Computed values

Q: What does DFT-PBEsol give for Hf₃O₈V in #12 (uniaxial [010] strain of +3%, laterally clamped)?
A: The magnetic moment per atom is 0.08 μB/atom.

Task: estimate the PBE+U result for Gd₂Si₂Sn in #127.
Answer: magnetic moment per atom 0.00 μB/atom

Task: estimate the DFT-PBEsol result for CFe₃Ga in #221 (alternating spin-up and spin-down (111) planes).
Answer: magnetic moment per atom 0.00 μB/atom

Task: estimate the DFT-PBE result for CoFe₃Pd₂ in #156 (at the lattice parameters of Fe₃CoMn₂).
Answer: magnetic moment per atom 0.36 μB/atom

Q: What does DFT-PBE give for MnSiZr in #62 (magnetic ordering: ferromagnetic)?
A: The magnetic moment per atom is 0.50 μB/atom.

Task: estimate the DFT-PBEsol result for Nb₃Se₆V in #182 (uniaxially strained by +1.5% along [11̄00]).
Answer: magnetic moment per atom 0.20 μB/atom

Task: estimate the PBE+U result for AsNi₂O₅ in #141.
Answer: magnetic moment per atom 0.38 μB/atom

Task: estimate the DFT-PBEsol result for Ca₃Mn₂O₈ in #166.
Answer: magnetic moment per atom 0.31 μB/atom

Q: What does DFT-r2SCAN give for CaH₆LiTi in #216 (at the lattice parameters of LiSrTiH₆)?
A: The magnetic moment per atom is 0.11 μB/atom.

Q: What does DFT-PBEsol give for AlMn₃ in #139 (+2% (001) biaxial strain)?
A: The magnetic moment per atom is 0.28 μB/atom.

Task: estimate the rev-vdW-DF2 result for Ge₂SbTe₅V in #156 (+0.8% (0001) biaxial strain).
Answer: magnetic moment per atom 0.23 μB/atom

Q: What does DFT-PBE give for S₄VW in #187?
A: The magnetic moment per atom is 0.13 μB/atom.

Task: estimate the DFT-PBEsol result for CaF₄Fe in #140 (+2.4% (001) biaxial strain).
Answer: magnetic moment per atom 0.67 μB/atom

Task: estimate the DFT-r2SCAN result for Ca₂NbO₆Ru in #123 (P = 1.5 GPa).
Answer: magnetic moment per atom 0.10 μB/atom

Task: estimate the DFT-PBE result for Ba2SbVO6 in Pm.
Answer: magnetic moment per atom 0.07 μB/atom

Task: estimate the revPBE result for Co₄Cr₅V in #123.
Answer: magnetic moment per atom 1.11 μB/atom

Task: estimate the DFT-r2SCAN result for F₆K₂Mn in #225 (at the lattice parameters of Rb₂MnF₆).
Answer: magnetic moment per atom 0.33 μB/atom

Q: What does DFT (LDA) give for CoRuTaTi in #47?
A: The magnetic moment per atom is 0.27 μB/atom.

Task: estimate the WC result for Ba2FeNbO6 in P4/mmm (P4/mmm order with 67% unlike pairs).
Answer: magnetic moment per atom 0.44 μB/atom

Task: estimate the DFT-PBE result for FeMnNi₂P₂ in #31 (uniaxial [100] strain of +2%, laterally clamped).
Answer: magnetic moment per atom 0.54 μB/atom

Task: estimate the DFT-PBE result for FeNi in #166.
Answer: magnetic moment per atom 1.54 μB/atom
In the lab, Fe0.5Ni0.5 (alloy, Fm-3m) shows a saturation moment per atom of 1.69 μB (experimental value quoted from Swartzendruber et al.).

Q: What does DFT-r2SCAN give for Ba₄O₁₆V₇ in #217?
A: The magnetic moment per atom is 0.41 μB/atom.

Task: estimate the DFT-PBEsol result for AlLa₂MnO₆ in #148.
Answer: magnetic moment per atom 0.40 μB/atom

Q: What does DFT-PBEsol give for a nanosheet of CeLaTe₆ (in-plane εxx = εyy = -0.5%) (remark: doubtful)?
A: The magnetic moment per atom is 0.08 μB/atom.